{"compound": "RbSrPa2O6", "space_group": "P2_1/m", "method": "r²SCAN", "ρ_calc [g/cm^3]": 7.30, "atomization energy per atom [eV per atom]": 6.65, "DOS at E_F [per eV per atom]": 1.00}
{"compound": "NiInCl3", "space_group": "P6_3/mmc", "method": "r2SCAN+U+rVV10", "ρ_calc [g/cm^3]": 4.01, "ΔE vs. competing phases [meV atom⁻¹]": 118}
{"compound": "Cs2NaP", "space_group": "P63/mmc", "method": "r2SCAN+rVV10", "ρ_calc [g/cm^3]": 3.56, "atomization energy per atom [eV per atom]": 1.95}
{"compound": "Li2HfN2", "space_group": "P-3m1", "method": "r²SCAN", "ρ_calc [g/cm^3]": 7.41, "ΔE vs. competing phases [meV atom⁻¹]": -111, "atomization energy per atom [eV per atom]": 5.18}
{"compound": "Na2CuAuBr6", "space_group": "P1", "method": "HSE06", "calculated E_g^dir [eV]": 1.14}
{"compound": "ZrN", "space_group": "P6_3/mmc", "system": "spin-paired calculation", "method": "r²SCAN", "B_0 [GPa]": 256, "measured": "ZrN (Fm-3m): bulk modulus = 216 GPa (single crystal, from measured single-crystal elastic constants)"}
{"compound": "Ca2YH7", "space_group": "P3m1", "method": "r²SCAN", "net magnetization [μB per atom]": 0.00}
{"compound": "Mn3(CO3)F5", "space_group": "P-62m", "method": "r2SCAN+U", "maximum local magnetic moment [μ_B]": 3.90, "magnetization [T]": 0.00, "unsigned degree of spin polarisation at E_F [%]": 0.0, "E(lowest non-FM order) − E(FM) [meV per magnetic atom]": -6}